Simulation summary

Zn₃SiO₅ (space group #129) by PBEsol+D3(BJ) (remark: doubtful) → hole mass (harmonic mean over directions) 1.438 m_e
Heusler MnRh₂Sn by revPBE+SOC → calculated band gap 0.00 eV
Li₂MgSi₂O₆ (space group #148), under 3 GPa by HSE06@PBE → calculated band gap 5.59 eV
ZrPCl (space group P3m1), +1.2% biaxial strain in the (0001) plane by r2SCAN+rVV10 → energy relative to the unstrained cell 2.506 meV/atom, mean in-plane stress, positive in tension 1.466 GPa
Nb2RuCu (space group P4/mmm) by MACE-MPA-0 (machine-learned potential) → formation energy -0.03 eV/atom
In2GaAs3 (space group Imm2), +4.5% shear strain between [001] and [100] by DFT (PBE) → lowest optical phonon at the zone centre (negative if imaginary) 51.60 cm⁻¹
GaAlN₂ (space group #156) by DFT (PBEsol) → lowest optical phonon at the zone centre (negative if imaginary) 181.3 cm⁻¹, mean electronic relative permittivity 5.129, long-wavelength refractive index (mean over directions) 2.265, birefringence (extraordinary less ordinary index) 0.040; vs lab value: Al0.5Ga0.5N (alloy, P63mc): electronic permittivity 4.4 (film, in the basal plane, infrared ellipsometry)
Zr₂CoCu (space group #6) by DFT (PBEsol) → density of states within about 0.2 eV of the Fermi level 0.909 states/eV per atom, mean Fermi velocity 2.293 10⁵ m/s, shear modulus (Hill average) 27.45 GPa, Young's modulus (Hill average) 77.54 GPa, Poisson's ratio (Hill average) 0.412, longitudinal speed of sound in a polycrystal 4.880 km/s